Formula & Space group & Case & measured & Theory & Remark & Computed lowest direct band-gap energy E$_{dir}$ [eV] \\
\hline
ordered Sn$_{0.5}$Si$_{0.5}$O$_{2}$(010) & Cmmm & film 9.7 angstroms in thickness & - & WC & - & 1.062 \\
ilmenite-type LiNbO3 & R-3 & (10-11) surface, 17.3 Å film & bulk LiNbO3 (R3c): smallest direct gap = 4.0 eV (single crystal, 298 K, direct transition) & HSE06@PBE & - & 5.616 \\
rutile GeO$_{2}$(101) & P4$_{2}$/mnm & film 9.7 angstroms in thickness & bulk GeO2 (rutile, P42/mnm): optical gap = 5.35 eV (direct-allowed transition) & HSE06@PBE & - & 3.475 \\
β-Si3N4 & P63/m & - & Si3N4 (c (cubic), Fd-3m): band gap = 4.8 eV & HSE06@PBE & - & 5.993 \\
zinc-blende AlN(110) & - & film 7.8 angstroms in thickness & AlN (F-43m): smallest direct gap = 5.93 eV (film, spectroscopic ellipsometry) & HSE06@PBE & - & 4.041 \\
YAlN$_{2}$(11$\bar{2}$0) & R$\bar{3}$m & film 9.6 angstroms in thickness & - & HSE & - & 2.426 \\
Janus SnSSe & P3m1 & atomically thin sheet, 3L & - & HSE06@PBE & - & 1.682 \\
BCT-ZnO & - & - & ZnO (adamantine, P63mc): band gap = 3.3 eV (300 K) & HSE06@PBE & - & 2.589 \\
ordered Ge$_{0.5}$Si$_{0.5}$O$_{2}$(001) & P$\bar{4}$2$_{1}$m & film 5.6 angstroms in thickness & - & GLLB-SC & - & 6.166 \\
β-WSi$_{2}$ & - & - & - & PW91 & doubtful: the gap is so narrow that the bands may be crossed or inverted & 0.632 \\
chalcopyrite CuGaSe$_{2}$(110) & I$\bar{4}$2d & film 7.8 angstroms in thickness & bulk CuGaSe2 (I-42d): band gap = 1.68 eV (bulk) & GGA-PBE & - & 1.207 \\
InN(11$\bar{2}$0) & - & film 7.0 angstroms in thickness & bulk InN (P63mc): band gap = 0.7 eV (photoluminescence) & HSE & - & 1.425 \\
cubic SrF$_{2}$ & - & - & - & r²SCAN & - & 7.704 \\
ordered Hf$_{0.5}$Zr$_{0.5}$O$_{2}$(010) & Pc & film 15.7 angstroms in thickness & - & revTPSS & - & 4.013 \\
ordered Sc$_{0.5}$Al$_{0.5}$N & P4/mmm & - & - & PBE0 & - & 2.527 \\
K$_{2}$Te(111) & Fm$\bar{3}$m & film 4.8 angstroms in thickness & - & HSE06@PBE & - & 2.748 \\